Calculated properties

CsLaSb2O7 (P4/mmm) / SevenNet-l3i5 (machine-learned potential) / atomic volume: 16.4 Å³/atom
trigonal AuBiS2 (P3m1) / GGA-PBE / atomic volume: 28.1 Å³/atom
tetragonal BaMoO4 / GGA-PBEsol / atomic volume: 16.3 Å³/atom [measured: volume = 16.67 Å³/atom (298 K, diffraction)]
trigonal WCrAl10 (P312) / GGA-PBE / atomic volume: 15.1 Å³/atom
trigonal Se (P3_121), -1.5% biaxial strain in the (0001) plane / PBEsol+D3(BJ) / atomic volume: 21.8 Å³/atom [measured: unstrained Se (P3221): volume = 27.10 Å³/atom (diffraction)]
orthorhombic MgSiN2 (Pna2_1), +1.2% uniaxial strain along [010] / PET-OMat-S (machine-learned potential) / atomic volume: 10.9 Å³/atom
orthorhombic KScTi2O6 (Pmm2), at 15 GPa / SevenNet-l3i5 (machine-learned potential) / atomic volume: 11.2 Å³/atom
tetragonal MoGeSi (I4mm) / GGA-PBEsol / atomic volume: 14.1 Å³/atom
monoclinic TiGeSi (C2/c), -1.6% biaxial strain in the (001) plane / PET-MAD-S 1.6 (machine-learned potential) / atomic volume: 14.5 Å³/atom
corundum-type Ga2O3, at 3 GPa / GGA-PBE / atomic volume: 9.9 Å³/atom [measured: Ga2O3 (C2/m) at ambient pressure: volume = 10.44 Å³/atom (273 K, diffraction)]
trigonal Sn2Pb3Si3 (P3m1) / r²SCAN / atomic volume: 28.8 Å³/atom
orthorhombic Pb4TeSeS2 (Fmm2) / SevenNet-0 (machine-learned potential) / atomic volume: 33.2 Å³/atom
orthorhombic HfTiO4 (Pmmm) / rSCAN / atomic volume: 11.4 Å³/atom
cubic La2RuAlO6 (Fm-3m) / SevenNet-l3i5 (machine-learned potential) / atomic volume: 11.9 Å³/atom
trigonal SnSiGe2 (P3m1) / PET-OMat-S (machine-learned potential) / atomic volume: 25.8 Å³/atom
orthorhombic Hf2ZrSiO8 (Pmm2) / GGA-PBE / atomic volume: 10.9 Å³/atom